First-principles data

ClIn4La3 [#140] by PET-OMat-S (machine-learned potential) -> formation enthalpy -0.90 eV per atom
AlC2N [#17] by DFT (PBEsol) -> atomic volume 8.1 Å³/atom
BePb4SSe4 [I4mm], at 3 GPa by rev-vdW-DF2 -> calculated direct gap Eg,dir 0.801 eV
Al5As4Sb [#160] by PBEsol+D3(BJ) -> CBM effective mass 0.31 m_0
GeSi4 [#8], ε_biax = +1% in the (100) plane, all other strains zero by DFT (PBE) -> ΔE vs. the undeformed cell 2.672 meV/atom, mean in-plane stress σ∥ (positive = tensile) 2.003 GPa
HfCl4 [P2/c], -1.5% biaxial strain in the (001) plane by PBE+D3(BJ) -> longest Cl–neighbour distance in the first coordination sphere 2.642 Å, out-of-plane strain normal to (001) 0.933 %
Bi2O6RuTi [#148] by MACE-MPA-0 (machine-learned potential) -> wavenumber of the lowest-lying optical phonon at the Brillouin zone centre (negative if imaginary) 42.34 1/cm
BiCa6N2Sn [#225] by DFT-LDA -> wavenumber of the lowest-lying optical phonon at the Brillouin zone centre (negative if imaginary) 82.58 1/cm
BaGaLi3Te4 [#215], with the lattice vectors of Li3SrGaTe4 by DFT (PBEsol) (remark: without LO-TO splitting) -> highest-frequency Γ mode without LO–TO splitting 370 1/cm
HfO2 [#62], with the lattice vectors of TiO2 by DFT (PBE) -> CBM effective mass 0.56 m_0
double perovskite AgCs2F6In [#225], [001] axis strained by +3%, remaining dimensions unchanged by r2SCAN meta-GGA -> CBM effective mass 0.45 m_0
Ga2In2P3Sb [#156] by DFT (PBE) (remark: doubtful: it includes the strain energy of another functional's geometry) -> formation enthalpy -0.16 eV per atom
BrCl5CsGa2Rb [#44] by DFT-LDA -> formation enthalpy -1.56 eV per atom
hexagonal TeZn [#186] by DFT (PBEsol) -> density 5.722 g cm⁻³, avg. NN distance rNN 2.629 Å, lattice constant a 4.285 Å, c-axis lattice parameter 7.045 Å, avg. NN distance at the Zn site (4 neighbors) 2.630 Å [experiment: a = 4.27, c = 6.99 Å (diffraction); TeZn (F-43m): density = 5.6 g/cm³]
HfSSe, sheet by rSCAN (remark: doubtful) -> VBM depth below vacuum 6.04 eV
GeO6Si2 [#5] by DFT-LDA -> formation enthalpy -2.73 eV per atom
TaRu2 [Fd-3m] by DFT (PBEsol) -> density of states within about 0.2 eV of the Fermi energy 1.221 states/eV per atom
Mn2O9Te3 [#176] by PBE+U -> formation enthalpy -1.60 eV per atom
Al4Ni3 [#12] by PW91 -> density of states within about 0.2 eV of the Fermi energy 0.505 states/eV per atom
HfSe4Ta [#187] by PBE+D3(BJ) -> elastic constant C33 55.82 GPa, elastic constant C44 18.82 GPa, Hill-averaged Poisson ratio 0.218
LuScSi2O7 [C2], +3.6% biaxial strain in the (100) plane, other dimensions held by optB88-vdW -> calculated direct gap Eg,dir 4.410 eV
Ge-IV by r2SCAN meta-GGA (remark: doubtful: it includes the strain energy of another functional's geometry) -> total energy per atom referenced to the hexagonal diamond (lonsdaleite) phase 143.5 meV/atom
MgPb2Se6Zn3 [#157] by r2SCAN meta-GGA -> atomic volume 28.0 Å³/atom
YNbO4 [I-4m2], +2% uniaxial strain along [110], other dimensions held by DFT (PBEsol) (remark: doubtful) -> CBM effective mass 0.47 m_0
InGa2AlSb4 [Pmm2] by DFT (PBEsol) -> wavenumber of the lowest-lying optical phonon at the Brillouin zone centre (negative if imaginary) 35.89 1/cm
zinc-blende AlP [#216] by optB88-vdW -> bulk modulus 82 GPa [experiment: bulk modulus = 95 GPa]
wurtzite CSi, -1.2% axial strain in the [1-100] direction by GW (G0W0 from PBE) -> calculated direct gap Eg,dir 4.992 eV [experiment: unstrained CSi (3C, F-43m): smallest direct gap = 6.0 eV (298 K)]
AlGaN4Sc2 [#156], ε_biax = +1.6% in the (0001) plane, all other strains zero by DFT (PBEsol) -> ΔE vs. the undeformed cell 7.088 meV/atom, mean in-plane stress σ∥ (positive = tensile) 5.696 GPa
C4Hf3Zr [#65], -1.5% axial strain in the [100] direction by PET-MAD-S 1.6 (machine-learned potential) -> atomic volume 12.5 Å³/atom
B5PSm [#99] by SevenNet-0 (machine-learned potential) -> wavenumber of the lowest-lying optical phonon at the Brillouin zone centre (negative if imaginary) 78.98 1/cm
MoVS2Se2 [P3m1] by r2SCAN+rVV10 -> net magnetic moment μ 0.16 Bohr magnetons per atom
AgAsBa [#194], +1.5% axial strain in the [0001] direction by DFT (PBE) -> lattice constant a 4.649 Å, c-axis lattice parameter 9.230 Å, density 6.154 g cm⁻³, avg. NN distance rNN 2.969 Å, min. As–1NN distance 2.684 Å, longest As–neighbour distance in the first coordination sphere 2.684 Å [experiment: unstrained AgAsBa (P63/mmc): a = 4.613 Å (X-ray diffraction)]